formula & symmetry & case & theory & remark & V/N [Å^3/atom] & experiment \\
\hline
alpha-SnSe & Pnma & - & rev-vdW-DF2 & - & 27 & SnSe (Fm-3m): volume 27.27 Å³/atom (diffraction) \\
LaFI2 & R3m & - & rev-vdW-DF2 & - & 31 & - \\
intermetallic Au2GaSn2 & Cmc21 & uniaxially strained by +1.2% along [010] & DFT-r2SCAN & - & 24 & - \\
C10H5FN2 & P-1 & at 1.5 GPa & HSE06+D3(BJ) & doubtful: the cell isn't fully relaxed & 10 & C10H5FN2 (P-1) at ambient pressure: volume 11.77 Å³/atom (293 K, diffraction) \\
CrFeH (chromium iron hydride) & Pmma & (100) in-plane biaxial strain of +1.5% & optB88-vdW & - & 8 & - \\
Mg2Cu3Ge (magnesium copper germanide) & P63/mmc & - & WC & - & 15 & - \\
intermetallic Ir2Pb & Pnma & - & DFT (LDA) & - & 17 & - \\
intermetallic ScPtAu2 & P4/mmm & - & DFT-PBEsol & - & 17 & - \\
PuGe3 & P4/mmm & - & SevenNet-0 (machine-learned potential) & - & 18 & - \\
HgCdZn2TeSe3 & Pm & - & DFT-r2SCAN & - & 27 & - \\
intermetallic TaNb2 & Fd-3m & - & PET-OMat-S (machine-learned potential) & - & 19 & - \\
C7H3ClN2O2 & P-1 & (001) in-plane biaxial strain of +1.5% & r²SCAN+rVV10 & - & 12 & unstrained C7H3ClN2O2 (P-1): volume 12.91 Å³/atom (294 K, diffraction) \\
intermetallic TaRu4 & I4/m & - & MACE-MPA-0 (machine-learned potential) & - & 15 & - \\
ScSe5 & Cmcm & - & r²SCAN+D3(BJ) & - & 26 & - \\
Si3C2Sn & P3m1 & (0001) in-plane biaxial strain of +1.5% & DFT-PBEsol & - & 15 & - \\
Gd3AlO (gadolinium aluminum oxide) & P-4m2 & external pressure of 1.5 GPa & DFT-HSE06 & - & 22 & - \\
strontium hexafluoroplumbate & R-3 & - & DFT-HSE06 & - & 22 & SrPbF6 (P42/mmc): volume 15.20 Å³/atom (diffraction) \\
WMo3Se8 (tungsten molybdenum selenide) & P-6m2 & (0001) in-plane biaxial strain of -3% & MACE-MPA-0+D3(BJ) (machine-learned potential) & - & 20 & - \\
Heusler TiCo2Al & Fm-3m & - & DFT-PBEsol & - & 12 & - \\
C2H6Zn & P21/c & external pressure of 2 GPa & r²SCAN+rVV10 & - & 8 & C2H6Zn (P21/c) at ambient pressure: volume 10.61 Å³/atom (150 K, diffraction) \\
intermetallic MgLuCu2 & P4/mmm & - & DFT-HSE06 & - & 18 & - \\
C6H8N10O10 & P-1 & at 3 GPa & rVV10 & - & 9 & C6H8N10O10 (P-1) at ambient pressure: volume 10.11 Å³/atom (173 K, diffraction) \\
BiGaCl6 (bismuth gallium chloride) & R-3 & - & DFT-HSE06 & - & 26 & - \\
Ba4PtLi & C2/m & - & r²SCAN+rVV10 & - & 50 & - \\
PbAg2SnS4 (lead silver tin sulfide) & I222 & - & AM05 & doubtful: it relaxed to a cell whose proportions differ from the given one's by over 8% & 23 & - \\
Zr2SnS6 (zirconium tin sulfide) & P-3m1 & (0001) in-plane biaxial strain of -1.2% & PET-MAD-S 1.6+D3(BJ) (machine-learned potential) & - & 22 & - \\
C8H7BrO2Ru & P-1 & - & r²SCAN+D3(BJ) & - & 12 & volume 12.71 Å³/atom (298 K, diffraction) \\
Ca4ZnCd & P4/nmm & - & DFT-PBEsol & - & 30 & - \\
Sn3As4 (tin arsenide) & P-43m & external pressure of 2 GPa & PBEsol+D3 & - & 25 & - \\
Cs3KAg2Sb2 (cesium potassium silver antimonide) & Pm & - & TPSS & - & 41 & - \\
intermetallic MnFeCo4Ga2 & R3m & (11-20) in-plane biaxial strain of +2.4% & DFT-PBEsol & - & 12 & - \\
InAlSbAs & P3m1 & - & SCAN & - & 29 & - \\